| Crystal | Case | Functional | V/N [Å3/atom] | measured |
|---|---|---|---|---|
| fluorite-type CoSi₂ | -2% (001) biaxial strain | GFN1-xTB (tight binding) | 13.6 | unstrained CoSi2 (Fm-3m): volume 12.87 Å³/atom (diffraction) |